When bulk Nb3S4 (P63/m) is measured, the band gap is 0 eV (a metal, no gap). When a sheet of Nb3S4 (P-3m1) (2 layers) is calculated with vdW-DF3-opt2, the calculated band gap is 0.0 eV.

We ran r²SCAN on a thin (001)-oriented layer of YAl (ca. 11 Å thick, outermost aluminum exchanged for silicon) and found that its calculated band gap is 0.0 eV.

When MgCd3ZnTe5 (R3m) is calculated with HSE06, the calculated band gap is 1.7 eV.

When monoclinic Ta2RuSi2 (100) (C2/m) (8.6 Å slab) is calculated with r2SCAN+rVV10, the calculated band gap is 0.0 eV.

We ran PBEsol on Ba4HfSn2RuO12 (R-3m) and found that its calculated band gap is 0.3 eV.

We ran r²SCAN on rhombohedral Ba2NiP (R3m) and found that its calculated band gap is 0.0 eV.

When the (100) surface of Mn3Co (I4/mmm) (8.7 Å film) is calculated with PBEsol (remark: doubtful), the calculated band gap is 0.0 eV.

We ran HSE06 on monoclinic ordered Mg0.5Zn0.25Hg0.25Se (Cm) and found that its calculated band gap is 2.0 eV.

We ran HISS on orthorhombic MgPtPd4 (010) (Cmmm) (5.8 Å slab) and found that its calculated band gap is 0.0 eV.

We ran vdW-DF2 on V4Cr4Mo (Cm) and found that its calculated band gap is 0.0 eV.

Experimentally, NdScO3 (Pnma) has a band gap of 5.52 eV (film, ellipsometry). When NdScO3 (Pnma) is calculated with HSE06, the calculated band gap is 5.4 eV.

When monoclinic Mg4La4N4S3O (Cm) is calculated with r²SCAN, the calculated band gap is 0.6 eV.